First-principles data

Cu4OCl2 (I4/mmm, No. 139), at p = 3 GPa
functional: GFN1-xTB (tight binding)
remark: doubtful: it relaxed to a cell whose proportions differ from the given one's by over 8%
volume: 15 Å³/atom

MnRh2O4 (Fd-3m)
functional: DFT (PBE)
volume: 12 Å³/atom

HgZnSe2 (P3m1), P3m1 order with 25% unlike pairs
functional: DFT (PBEsol)
volume: 26 Å³/atom

Cd3S2Se (P-3m1, No. 164)
functional: DFT (LDA)
volume: 20 Å³/atom

GaBNAs (P-6m2, No. 187), at p = 0.5 GPa
functional: PBE+D4
volume: 16 Å³/atom

ZrYNO2 (Pmma, No. 51)
functional: DFT (PBEsol)
volume: 14 Å³/atom

ThSbTe (P4/nmm, No. 129), (100) biaxial strain, ε = +2%
functional: DFT (PBEsol)
volume: 29 Å³/atom

51R-SiC (R3m), +0.8% biaxial strain in the (0001) plane
functional: PET-OMat-S (machine-learned potential)
volume: 11 Å³/atom
experiment: unstrained SiC (51-layer polytype, R3m): volume 10.34 Å³/atom (diffraction)

SnGe2Te3 (Cm, No. 8)
functional: DFT (PBE)
volume: 30 Å³/atom

TiMo2NbS8 (P3m1)
functional: GFN1-xTB (tight binding)
volume: 17 Å³/atom

palladium (Pd)
functional: revTPSS
volume: 15 Å³/atom
experiment: volume 14.75 Å³/atom (diffraction)

moschelite (HgI) (I4/mmm), -0.75% uniaxial strain along [100]
functional: BLYP+D3(BJ)
volume: 31 Å³/atom
experiment: unstrained HgI (I4/mmm): volume 35.39 Å³/atom (diffraction)

PbSrTi2O6 (P4mm), +3% uniaxial strain along [110]
functional: PET-OMAD-S+D3(BJ) (machine-learned potential)
volume: 12 Å³/atom

Ga4PSb3 (Pmm2)
functional: DFT (LDA)
volume: 26 Å³/atom

GaBNSb (P-6m2, No. 187)
functional: PBE+D3(BJ)
volume: 18 Å³/atom

Ga4SbAs2P (P-42m, No. 111), (001) biaxial strain, ε = +3%
functional: PET-OMAD-S (machine-learned potential)
volume: 24 Å³/atom

metatelluric acid (H2TeO4) (P2_12_12_1, No. 19), (001) biaxial strain, ε = -1.5%
functional: r2SCAN+D3(BJ)
volume: 11 Å³/atom

MoNbSe2Te2 (P3m1, No. 156)
functional: DFT (LDA)
volume: 23 Å³/atom

NiPt2CoFe4 (R3m, No. 160)
functional: EAM (force field)
volume: 12 Å³/atom

HfBaH6 (R-3m, No. 166), at p = 6 GPa
functional: DFT (r2SCAN)
volume: 9 Å³/atom

sodium lutetium sulfide (NaLuS2) (R-3m, No. 166)
functional: DFT (PBEsol)
volume: 21 Å³/atom
experiment: volume 21.49 Å³/atom (293 K, diffraction)

NiCo2Si6 (P-3m1, No. 164)
functional: DFT (PBEsol)
volume: 13 Å³/atom

BiInN2 (P4/mmm)
functional: LAK
volume: 15 Å³/atom

Ni3PdGe2Si2 (Pm, No. 6), (001) biaxial strain, ε = +1%
functional: PET-MAD-S 1.6 (machine-learned potential)
volume: 13 Å³/atom

ZnMgO2 (Pmc2_1, No. 26)
functional: rigid-ion Morse (force field)
volume: 12 Å³/atom

Ni3Ir5Ge4 (Pmm2, No. 25)
functional: DFT (PBEsol)
volume: 13 Å³/atom

GeSb2SeTe3 (R3m, No. 160), +1.2% [0001] uniaxial strain
functional: DFT (PBEsol)
volume: 28 Å³/atom

InY3N4 (C2/c, No. 15)
functional: DFT (PBE)
volume: 14 Å³/atom

RbCsTeI6 (F-43m, No. 216)
functional: DFT (PBEsol)
volume: 43 Å³/atom

Al2GeSiO7 (Cm, No. 8), (001) biaxial strain, ε = -0.5%
functional: SevenNet-0 (machine-learned potential)
volume: 11 Å³/atom

Sn2CuAu (Imm2, No. 44), (010) biaxial strain, ε = +2%
functional: SevenNet-0 (machine-learned potential)
volume: 22 Å³/atom

lutetium tantalate (LuTaO4) (P-4m2, No. 115), at p = 5 GPa
functional: SevenNet-l3i5 (machine-learned potential)
volume: 11 Å³/atom
experiment: LuTaO4 (P2/c) at ambient pressure: volume 11.92 Å³/atom (diffraction)